* Y₂MgGeO₆ [R3̄]: hybrid DFT (HSE06) theoretical band gap 6.7 eV
* LaIrCo2 [C2/m]: vdW-DF-cx density of states within about 0.2 eV of the Fermi level 1.086 states/eV per atom, mean Fermi velocity 2.078 10⁵ m/s, spin polarisation near the Fermi level -69.18 %, largest spin moment on one atom 0.805 μB
* AlMgB₄ [P6/mmm]: DFT (LDA) (remark: doubtful: it includes the strain energy of another functional's geometry) formation energy -0.2 eV/atom
* Cu₂HfSc₂ [P3̄m1]: DFT (PBEsol) lowest optical phonon at the zone centre (negative if imaginary) 109.3 cm⁻¹
* ScZrRuCo [F-43m]: PET-OMat-S (machine-learned potential) longitudinal speed of sound in a polycrystal 5.487 km/s, transverse speed of sound in a polycrystal 2.855 km/s, elastic Debye temperature 374.1 K
* In₂CdAg₃Pd₃Pt₃ [Cmm2]: PET-OMat-S (machine-learned potential) formation energy -0.3 eV/atom
* Be2Hg4TeSe5 [Cm], -1.5% biaxial strain in the (001) plane: PET-OMAD-S+D3(BJ) (machine-learned potential) (remark: without LO-TO splitting) highest zone-center phonon frequency 532 cm-1
* LiCNS [R3m]: DFT (PBEsol) formation energy -0.3 eV/atom
* NiSrBa₂O₄ [C2/c]: rigid-ion Morse (force field) (remark: doubtful: it relaxed to a cell whose proportions differ from the given one's by over 8%) volume 18 Å³/atom
* NbCdBr4 [C2/m]: DFT (LDA) volume 25 Å³/atom
* Sc2PbSnO6 [R3], +3% biaxial strain in the (0001) plane: hybrid DFT (HSE06) theoretical smallest direct gap 3.370 eV, energy relative to the unstrained cell 22.60 meV/atom, mean in-plane stress, positive in tension 9.089 GPa
* In₃SbTe₂ (IST) [Immm], at a pressure of 1 GPa: PET-OMat-S (machine-learned potential) volume 30 Å³/atom
* Zr2Pd4ZnAl [P-3m1]: r2SCAN+rVV10 volume 17 Å³/atom
* CoLi₂Ba₂O₂Se₂ [I4/mmm]: DFT (r2SCAN) (remark: doubtful: the cell isn't fully relaxed) density of states within about 0.2 eV of the Fermi level 0.064 states/eV per atom, spin polarisation near the Fermi level -29.59 %, largest spin moment on one atom 2.459 μB
* Sn₂PtS₃Se₃ [P3m1]: hybrid DFT (HSE06) theoretical smallest direct gap 1.955 eV
* β-manganese monoboride, under biaxial strain of -1% in the (100) plane: PET-OMat-S (machine-learned potential) energy relative to the unstrained cell 2.497 meV/atom, mean in-plane stress, positive in tension -4.719 GPa
* AlInCdSe₄ [I4̄]: DFT (PBEsol) volume 27 Å³/atom
* Cu₂SrSiS₃Se [P1]: DFT (r2SCAN) (remark: without LO-TO splitting) highest zone-center phonon frequency 511 cm-1
* InSrGeH [P3m1]: DFT (r2SCAN) volume 22 Å³/atom
* SnGe₅ [P3m1]: DFT (LDA) formation energy 0.0 eV/atom
* AlBN₂ [P3m1], at a pressure of 6 GPa: DFT (r2SCAN) theoretical band gap 4.9 eV
* ScGa2AlN4 [Pmm2], +1% uniaxial strain along [100]: N12 theoretical smallest direct gap 2.989 eV
* MgCaScIn [F-43m]: SG4 lowest optical phonon at the zone centre (negative if imaginary) 126.5 cm⁻¹
* CaFe2Si2 [I4/mmm]: PBEsol+DMFT largest lasting moment of a d shell in the paramagnet 1.167 μB, largest instantaneous moment of a d shell 2.019 μB, mass enhancement of the quasiparticles 2.582
* CuGePAs [R3m]: DFT (PBEsol) density of states within about 0.2 eV of the Fermi level 0.327 states/eV per atom, mean Fermi velocity 5.976 10⁵ m/s, shear modulus (Hill average) 29.79 GPa, Young's modulus (Hill average) 79.75 GPa, elastic constant C11 127.2 GPa, elastic constant C12 71.34 GPa
* Ru [Pm-3n]: HSE12 theoretical band gap 0.0 eV; vs measured: Ru (P63/mmc): band gap 0 eV (a metal, no gap)
* RhNaF₆ [R3̄]: r2SCAN+D3(BJ) density of states within about 0.2 eV of the Fermi level 0.683 states/eV per atom, spin polarisation near the Fermi level -100 %, largest spin moment on one atom 1.097 μB
* Mg2Cd2Hg2TeS5 [C2], +3% uniaxial strain along [010]: hybrid DFT (HSE06) lattice constant a 5.897 Å, lattice constant b 18.18 Å, lattice constant c 5.896 Å, density 5.056 g/cm³, mean distance to the nearest neighbour 2.537 Å, shortest distance from Cd to its first shell of neighbours 2.537 Å
* La3MnSb [P4mm]: DFT (r2SCAN) volume 29 Å³/atom
* Ag₂CS₃ [P2₁/m]: optB88-vdW theoretical band gap 0.2 eV
* In2Se [Cmcm], on the lattice of In2Te: hybrid DFT (HSE06) lowest optical phonon at the zone centre (negative if imaginary) -46.93 cm⁻¹
* Al₃CuTi₄ [P4/mmm]: TM density of states within about 0.2 eV of the Fermi level 0.803 states/eV per atom